Formula	Space group	Case	Theory	Remark	Result	observed
ZrS2	R-3m	electrons	HSE06 with spin–orbit coupling	-	S at carrier concentration 1e+18 cm⁻³ and T = 600 K -659 μV/K; S at carrier concentration 1e+19 cm⁻³ and T = 600 K -461 μV/K; S at carrier concentration 1e+20 cm⁻³ and T = 600 K -267 μV/K; S at carrier concentration 1e+21 cm⁻³ and T = 600 K -102 μV/K	-
tetragonal Ba₃MnS₅	I4/mcm	at 300 kelvin	r2SCAN+rVV10	-	κ_lat (a axis) 0.79 W/m-K; κL,b 0.79 W/m-K; κL,c 0.80 W/m-K	-
monoclinic TiNb₂O₇ (titanium niobium oxide)	Cm	-	DFT-r2SCAN	has imaginary modes	ε_inf 5.30; refraction index 2.30; birefringence Δn 0.090; sub-gap reflectivity R 0.155; electronic polarizability 18.8 Å³ per formula unit; max. polar LO freq. 1037 cm⁻¹	TiNb2O7 (alloy, C2/m): refractive index = 2.37 (at 589 nm, spectroscopic ellipsometry)
TeF4	P212121	holes	HSE06 with spin–orbit coupling	-	S at carrier concentration 1e+18 cm⁻³ and T = 600 K 732 μV/K; S at carrier concentration 1e+19 cm⁻³ and T = 600 K 534 μV/K; S at carrier concentration 1e+20 cm⁻³ and T = 600 K 337 μV/K; S at carrier concentration 1e+21 cm⁻³ and T = 600 K 152 μV/K	-
β-calcium tetraborate	-	-	DFT-r2SCAN	signs depend on the cell's orientation	r13 (ionic) -0.81 pm/V; r23 (ionic) -0.63 pm/V; r51 (ionic) -0.39 pm/V; r42 (ionic) -0.26 pm/V; r33 (ionic) -1.12 pm/V	-
CsCl-type GaNi	-	-	DFT-r2SCAN	-	zero-point lattice expansion ΔV/V 0.58 % of volume; equilibrium volume at 300 K 12.12 Å³ per atom; density at 300 K 8.79 g cm⁻³; static-lattice bulk modulus 176 GPa; bulk modulus at 0 K 172 GPa; bulk modulus at 300 K 164 GPa	volume = 12.02 Å³/atom (diffraction)
monoclinic K₂TcI₆ (potassium hexaiodotechnetate(IV))	P2₁/c	at 300 kelvin	r2SCAN+rVV10	-	100 × F_cubic/F_harmonic at classical thermal displacements 24; percentage of the inverse lifetime of heat-carrying phonons due to four-phonon collisions 21; coherences' conductivity κC as a percentage of total lattice thermal conductivity 29	-
MgRu2O6	P-31m	at 600 K	DFT-r2SCAN	-	phonon thermal conductivity in the a direction inside one 100 nm grain 2.5 W/m-K; phonon thermal conductivity in the b direction inside one 100 nm grain 2.5 W/m-K; grain-interior phonon thermal conductivity parallel to c at 100 nm grain size 1.6 W/m-K	-
tetragonal As₂Cs₂O₈Th	I4₁/amd	-	DFT-r2SCAN	has imaginary modes; without LO-TO splitting	highest optical phonon frequency at Γ 915 cm⁻¹	-
orthorhombic NbRh₂Sb₂Y	Pmn2₁	-	DFT-r2SCAN	-	powder d_eff 25.4 pm/V; largest nonlinear optical coefficient d with fundamental and second harmonic polarised in the same direction 49.9 pm/V; Miller's ratio 0.007 pm/V	-
MnGeO3	C2/c	-	r2SCAN+U	-	average on-site IFC (Mn) 137 N/m; average on-site IFC (Ge) 560 N/m; average on-site IFC (O) 245 N/m	-
orthorhombic Cs₂P₃	Fmmm	holes	HSE06 with spin–orbit coupling	-	highest power factor normalised by the relaxation time at 300 K 4.1 ×10¹⁰ W/(m K² s); highest power factor normalised by the relaxation time at 600 K 12 ×10¹⁰ W/(m K² s); highest power factor normalised by the relaxation time at 900 K 19 ×10¹⁰ W/(m K² s)	-
trigonal As₂Be₂Ca	P3̄m1	holes	r2SCAN with spin–orbit coupling	The undoped crystal's own electrons and holes change the coefficient by 10 μV/K or more up to 10¹⁸ per cm³ at 900 K, and the second set's often at heavier doping and lower temperature too. Those values hang on the gap, and on giving electrons and holes the same relaxation time. r2SCAN usually makes a gap too narrow. HSE06 gives these bands a gap of 1.14 eV	S at carrier concentration 1e+18 cm⁻³ and T = 900 K 372 μV/K; S at carrier concentration 1e+19 cm⁻³ and T = 900 K 346 μV/K; S at carrier concentration 1e+20 cm⁻³ and T = 900 K 181 μV/K	-
VB4O7	Cmcm	at 300 K	r2SCAN+U	-	frequency below which phonons contribute 50% of κL in 100 nm grains 156 cm⁻¹; frequency below which phonons contribute 90% of κL in 100 nm grains 429 cm⁻¹	-
Cu2InGaTe4	I-42m	-	r2SCAN and r2SCAN+rVV10	-	ε_inf 12.1; ionic contribution to the dielectric constant 2.05; refraction index 3.48; birefringence Δn 0.102; sub-gap reflectivity R 0.306; electronic polarizability 42.6 Å³ per formula unit	-
Zr4Al11Ge	Pmmm	-	DFT-r2SCAN	-	a-axis resistivity at 300 K 14 μΩ-cm; ρb(300 K) 15 μΩ-cm; resistivity ρc at T = 300 K 34 μΩ-cm	-